## SiO2(001) [I-42d]/monoclinic BiVO4(010) interface, lattice match 2
r2SCAN+rVV10 results
W_sep: 2.25 J m-2
shortest interatomic distance across the interface: 1.67 Å
dipole potential step across the interface: 1.22 eV

## Ca5As4P4 (space group C2/m)
derived from HSE06 and from an estimate of the branch point (r2SCAN) results
EBP − E_VBM (shifted): 0.84 eV

## Pm-3m HfIr3(111) on Pm-3m ZrIr3(111)
r2SCAN+rVV10 results
W_sep: 6.05 J m-2
shortest interatomic distance across the interface: 2.78 Å
CPD: 0.110 eV

## SrPd2(111)/PtSe2(0001) interface
r2SCAN+rVV10 results
W_sep: 1.37 J m-2
shortest interatomic distance across the interface: 2.33 Å
CPD: -2.09 eV

## PdP2O6(010)/InAs(110) interface
r2SCAN+rVV10 results
shortest interatomic distance across the interface: 2.16 Å

## chalcopyrite ZnSiAs2 (space group I-42d)
DFT-HSE06 results
computed band gap: 1.8 eV
observed: band gap = 1.7 eV

## c-BN(110) deposited on Y2O3(110)
r2SCAN+rVV10 with HSE06 band edges results
valence band offset of BN with respect to Y2O3: 1.14 eV
conduction band offset of BN with respect to Y2O3: 1.25 eV

## Ru7B3(10-10)/ScS(100) interface
r2SCAN+rVV10 results
W_sep: 3.01 J m-2
shortest interatomic distance across the interface: 2.39 Å
CPD: 1.88 eV

## Sn(100)/Cu2SiS3(010) interface
r2SCAN+rVV10 results
remark: this method failed a lab check: work of separation
W_sep: 0.697 J m-2

## 2D heterostructure Bi2Te2Se/BiBrTe
r2SCAN+rVV10 with HSE06 band edges results
remark: this method failed a lab check: barrier for holes
valence band offset of BiBrTe with respect to Bi2Te2Se: -0.284 eV

## Pd3Te2(010)/SrTiN2(001) interface
r2SCAN+rVV10 results
shortest interatomic distance across the interface: 2.20 Å
dipole potential step across the interface: 2.50 eV

## Ti4O5(100)/Co2FeSi(111) interface
r2SCAN+rVV10 results
W_sep: 4.02 J m-2
shortest interatomic distance across the interface: 1.96 Å
CPD: -1.68 eV

## P6/mmm CoSn(10-10) on R-3m Ba3V2O8(0001), fit 2
r2SCAN+rVV10 results
shortest interatomic distance across the interface: 2.27 Å
dipole potential step across the interface: 2.61 eV

## I4/m Ti5Se4(110) on Fm-3m Au(110)
r2SCAN+rVV10 results
W_sep: 1.32 J m-2
shortest interatomic distance across the interface: 2.67 Å
CPD: -1.42 eV

## Cmc21 Ge2ON2(100) on R-3c InF3(01-12)
r2SCAN+rVV10 results
shortest interatomic distance across the interface: 1.79 Å
dipole potential step across the interface: 0.906 eV

## Pnma Ir3Si4(100) on P63mc CdS(10-10)
r2SCAN+rVV10 results
shortest interatomic distance across the interface: 2.13 Å
dipole potential step across the interface: -0.229 eV

## Fm-3m Pt(111) on P-3m1 Ba5Ta4O15(0001)
r2SCAN+rVV10 results
remark: this method failed a lab check: work of separation
W_sep: 0.793 J m-2

## WTe2 on SnSe
HSE06 with r2SCAN's spin-orbit shift results
computed band gap of SnSe: 1.51 eV
computed band gap of WTe2: 1.14 eV

## film of FeRu on Al2O3
DFT-r2SCAN results
remark: a learned potential made the glass; this method failed a lab check: effective work function on HfO₂
Φm,eff: 4.38 eV

## TaSi2(0001)/Ag2BaSnSe4(010) interface
r2SCAN+rVV10 results
shortest interatomic distance across the interface: 2.46 Å
dipole potential step across the interface: -0.505 eV

## P-3m1 ZrTe2(0001) on P4/mmm FePt(001), fit 2
r2SCAN+rVV10 results
W_sep: 1.54 J m-2
shortest interatomic distance across the interface: 2.58 Å
CPD: 0.437 eV

## rock-salt hafnium mononitride (space group Fm-3m, No. 225)
DFT-r2SCAN results
volume: 12 Å³/atom
observed: volume = 11.53 Å³/atom (diffraction)

## TiNiCu (space group I4mm)
DFT-r2SCAN results
crystal density: 7.46 g/cc
decomposition energy (negative if stable): -23 meV per atom
atomization energy per atom: 4.72 eV per atom
total DOS at the Fermi energy: 0.43 per eV per atom

## LiSr2Ni16 (space group R3m, No. 160), (01-12) slab
DFT-r2SCAN results
surface energy per unit area: 1.7 J m-2